Calculated properties

- Mg2Zn intermetallic (space group R32): revPBE formation energy -0.01 eV/atom
- In6S5Te, atomically thin sheet, uniaxial strain εxx = -0.75%, x ∥ shortest lattice vector: HSE06@PBE (remark: doubtful) electron affinity 4.05 eV
- HgZnS2 (mercury zinc sulfide) (space group P3m1), under uniaxial strain of +1.5% in the [11-20] direction: Stillinger-Weber (force field) energy relative to the unstrained cell 1.344 meV/atom, uniaxial stress, positive in tension 1.274 GPa
- HfZrO4 (hafnium zirconium oxide) (space group R-3m), P = 3 GPa: MACE-MPA-0 (machine-learned potential) (remark: without LO-TO splitting) highest zone-center phonon frequency 584 cm-1
- Ga3AlO6 (space group Cm): HSE06@PBE calculated band gap 4.19 eV; vs experiment: Al0.5Ga1.5O3 (alloy, monoclinic beta, C2/m): band gap = 5.15 eV (film, XPS energy loss onset)
- B1 CaS: DFT-PBE lattice constant a 5.707 Å, density 2.577 g/cm³, mean distance to the nearest neighbour 2.854 Å, shortest distance from Ca to another atom 2.854 Å; vs experiment: a = 5.69 Å (cubic), density = 2.6 g/cm³ (cubic)
- W2TiRuO8 (tungsten titanium ruthenium oxide) (space group P2/m), +3% equibiaxial strain in (001), other strain components zero: DFT (r2SCAN) density of states within about 0.4 eV of the Fermi level 0.440 states/eV per atom
- Hg4SSe2Te (space group P3m1): Stillinger-Weber (force field) shear modulus (Hill average) 17.22 GPa, Young's modulus (Hill average) 46.42 GPa, elastic constant C11 72.56 GPa, elastic constant C12 39.98 GPa, elastic constant C13 37.76 GPa, elastic constant C33 82.26 GPa
- In2GaSc3N6 (space group Cm), on the lattice of In2GaAl3N6: DFT-PBEsol mean distance to the nearest neighbour 1.956 Å, mean distance from the Sc site to its 4 nearest neighbours 1.987 Å
- AlN (aluminum nitride), atomically thin sheet, biaxial in-plane strain ε = -0.8%: PET-OMat-S (machine-learned potential) (remark: without LO-TO splitting) highest zone-center phonon frequency 888 cm-1
- Cs2VCl3Br3 (space group R3m), at 3 GPa: DFT-PBEsol net magnetic moment 0.11 μB/atom
- w-BN, -1% equibiaxial strain in (10-10): hybrid DFT (HSE06) calculated smallest direct gap 9.891 eV; vs experiment: BN (hexagonal layered, P63/mmc): smallest direct gap = 6.36 eV (film, 300 K, photocurrent excitation spectroscopy)